Calculated properties

wurtzite CdSe (P63mc) by revPBE+D3 -> average volume per atom 28.0 Å³ per atom [experiment: volume 28.05 Å³/atom (diffraction)]